CaSe$_3$ in Pc, monoclinic by GGA-PBEsol -> B$_0$ 40 GPa
Ti$_2$GaN in R-3m, rhombohedral by PET-OMat-S (machine-learned potential) -> B$_0$ 142 GPa [lab value: Ti2GaN (P63/mmc): bulk modulus = 189 GPa (powder, synchrotron XRD in a diamond anvil cell to 50 GPa)]
V$_2$CuC in R3m, rhombohedral by GGA-PBEsol -> B$_0$ 187 GPa
ordered Ta$_{1.5}$Nb$_{0.5}$MoC$_3$ in P3m1, trigonal by GGA-PBEsol -> B$_0$ 344 GPa
NbIO4F2 in P1 by HSE06+D3(BJ) -> B$_0$ 24 GPa
Sr$_3$LaO$_4$ in C2/m, monoclinic by MACE-MPA-0 (machine-learned potential) -> B$_0$ 70 GPa
LaPdAs2 in R-3m by GGA-PBEsol -> B$_0$ 98 GPa
ordered HgSe$_{0.75}$Te$_{0.25}$ in R3m, rhombohedral by BEEF-vdW -> B$_0$ 34 GPa